First-principles data

With PET-MAD-S 1.6 (machine-learned potential), we obtain for HfVTi₂N₄ (space group Pmm2, #25) a wavenumber of the lowest-lying optical phonon at the Brillouin zone centre (negative if imaginary) of 188.2 cm-1.
Calculations on Zr2TiCu (space group P4/mmm) (+3% biaxial strain in the (100) plane, other dimensions held) with DFT (r2SCAN) yield a mean density of states in a window of roughly ±0.2 eV centred on E_F of 0.808 states/eV per atom, a Fermi-surface average of v_F of 2.684 10⁵ m/s, a strain energy of 25.96 meV atom⁻¹ and an average in-plane stress (tensile positive) of 6.863 GPa.
With optPBE-vdW, we obtain for CoMoN2 (space group P63/mmc) (on the lattice of CdMoN2) a net magnetic moment μ of 0.69 μB per atom.
With Stillinger-Weber (force field), we obtain for ordered CdS₀.₂₅Te₀.₇₅ (space group Amm2, #38) an atomic volume of 31.5 A^3/atom.
Calculations on CuAuV2O6 (space group R3) with MACE-MPA-0 (machine-learned potential) yield an atomic volume of 12.3 A^3/atom.
Calculations on SrAl₂Si₂O₈ (space group P3̄, #147) (in the BaAl₂Si₂O₈ lattice) with r²SCAN+rVV10 yield a calculated band-gap energy of 5.24 eV.
Calculations on ZrNi₂Si₂ (space group I4/mmm, #139) with DFT (PBEsol) yield a wavenumber of the lowest-lying optical phonon at the Brillouin zone centre (negative if imaginary) of 171.1 cm-1.
With DFT (r2SCAN), we obtain for MgTe (space group R3m, #160) an atomic volume of 33.8 A^3/atom. In experiments on MgTe (P63mc), the volume is 32.42 Å³/atom (diffraction).
With PET-MAD-S 1.6 (machine-learned potential), we obtain for Sc₂PdAl₆ (space group P3̄m1, #164) a wavenumber of the lowest-lying optical phonon at the Brillouin zone centre (negative if imaginary) of 103.2 cm-1.
Calculations on BaLuPd₂P₂ (space group P3̄m1, #164) (in the BaLaPd₂P₂ lattice) with DFT (LDA) yield a calculated band-gap energy of 0.00 eV.
With r²SCAN+rVV10, we obtain for Ag2MgSiO4 (space group I-42m) a directional harmonic mean hole mass ⟨1/m_h*⟩⁻¹ of 2.588 mₑ.
With SevenNet-l3i5 (machine-learned potential), we obtain for HfAu2In (space group Fm-3m) a wavenumber of the lowest-lying optical phonon at the Brillouin zone centre (negative if imaginary) of 56.06 cm-1.
With DFT (PBEsol), we obtain for LaO2 (space group I4/mmm) a resistivity–mean free path product in the basal plane of 147.2 10⁻¹⁶ Ω m² and a c-axis resistivity–mean free path product of 4.034 10⁻¹⁶ Ω m².
Calculations on KRbAu2 (space group P4/mmm) with PET-OMAD-S (machine-learned potential) (remark: without LO-TO splitting) yield an ω_max(Γ) of 131 cm-1.
Calculations on Ag₈Al (space group I4/mmm, #139) with HSE03 yield an atomic volume of 17.4 A^3/atom.
With HSE06+BSE, we obtain for ThCl₄ (space group I4₁/amd, #141) (remark: doubtful) a binding energy of the first direct exciton of 0.930 eV, a lowest bright exciton energy of 4.574 eV and a RI at 589 nm (incl. excitons) of 2.037.
With MN15, we obtain for Ti2N2O (space group I4/mmm) a calculated minimum direct band gap of 3.797 eV.
Calculations on CaMg₂Pt₃ (space group P4/mmm, #123) with DFT (PBEsol) yield a mean density of states in a window of roughly ±0.2 eV centred on E_F of 0.297 states/eV per atom, a shear modulus (VRH average) of 51.33 GPa, a Hill-averaged Young's modulus of 134.4 GPa, a second-order elastic constant C11 of 167.3 GPa, a second-order elastic constant C12 of 77.71 GPa and a second-order elastic constant C13 of 98.46 GPa.
With DFT (r2SCAN), we obtain for BaAu2Ge2 (space group I4/mmm) a c-axis resistivity–mean free path product of 13.75 10⁻¹⁶ Ω m².
Calculations on GeSi₅ (space group Imm2, #44) (pressurized to 6 GPa) with DFT (r2SCAN) yield a wavenumber of the lowest-lying optical phonon at the Brillouin zone centre (negative if imaginary) of 116.9 cm-1, a Tr(κ_L)/3 at 300 K of 70.06 W m-1 K-1 and an orientation-averaged phonon thermal conductivity at 300 K for isotopically pure material of 77.14 W m-1 K-1.
With SCAN+rVV10, we obtain for ordered Cs₀.₂₅Rb₁.₇₅Te (space group Pm, #6) an enthalpy of mixing ΔH_mix from the Pnma end members Cs₂Te and Rb₂Te of 10.07 meV atom⁻¹.
With DFT (LDA), we obtain for RbCdIrBr4Cl2 (space group C2) an atomic volume of 30.1 A^3/atom.
Calculations on Cs₂SeI₄ (space group I4/mmm, #139) with PET-MAD-S 1.6 (machine-learned potential) (remark: without LO-TO splitting) yield an ω_max(Γ) of 137 cm-1.
Calculations on C11b Cr₂Al (+1.6% biaxial strain parallel to (110)) with DFT (r2SCAN) yield a mean density of states in a window of roughly ±0.2 eV centred on E_F of 0.784 states/eV per atom, a Fermi-surface average of v_F of 3.007 10⁵ m/s, a strain energy of 7.585 meV atom⁻¹ and an average in-plane stress (tensile positive) of 5.930 GPa.